Simulation summary

Q: What does r2SCAN give for trigonal Hf$_{2}$Sn$_{2}$N (hafnium tin nitride) (P$\bar{3}$m1)?
A: The E$_{f}$ is -0.75 eV per atom.

Task: estimate the G0W0 with spin-orbit coupling result for hexagonal lanthanum oxysulfide (P$\bar{3}$m1).
Answer: calculated band gap E$_{g}$ 4.64 eV

Q: What does a learned potential, on slabs that it relaxed and DFT didn't give for hexagonal La2O3 (P-3m1) (face: (0 0 1))?
A: The area-weighted surface energy of the Wulff shape (MLIP-relaxed slabs, no DFT relaxation) is 0.99 J m⁻², the surface area share of the dominant form in the equilibrium morphology (slabs relaxed by ML potential, not DFT) is 73 %, the equilibrium morphology flatness from MLFF-optimised slabs without DFT re-optimisation is 1.08, the elongation of the Wulff construction from slabs optimized with a machine learning interatomic potential but not with DFT is 1, the Wulff shape sphericity (MLIP-relaxed slabs, no DFT relaxation) is 0.87 and the Wulff area fraction of {001} from slabs relaxed with a machine-learned potential and not with DFT is 16 %.

Task: estimate the r²SCAN+D4 result for tetragonal lithium ditungstate (I4/mmm).
Answer: volume 11.4 Å³/atom
When Li2W2O7 (P-1) is measured, the volume is 12.26 Å³/atom (diffraction).

Task: estimate the r²SCAN result for GaAs:Be (N_Be = 10^20 cm⁻³, T$_{growth}$ = 900 °C, anion share = 0.65).
Answer: base-10 logarithm of the hole concentration per cm³ 20.00, acceptor transition level relative to the VBM 0.0202 eV and μ − μ$_{sat}$ -0.425 eV

Task: estimate the HSE06 result for monoclinic InAlS$_{3}$ (indium aluminum sulfide) (C2/m).
Answer: calculated smallest direct band-gap energy E$_{g}$,dir 2.27 eV and density ρ 3.64 g/cm3

Task: estimate the PBEsol result for Si: the Si(001) surface with 1 C and 2 O added, structure 9d3507.
Answer: E − E$_{initial}$ -1.43 eV

Q: What does r²SCAN+rVV10 give for monoclinic Rb$_{2}$SnO$_{2}$ (rubidium tin oxide) (P2$_{1}$/c)?
A: The density ρ is 4.42 g/cm3, the energy relative to the most stable decomposition products is 36 meV/atom and the cohesive energy is 3.70 eV per atom.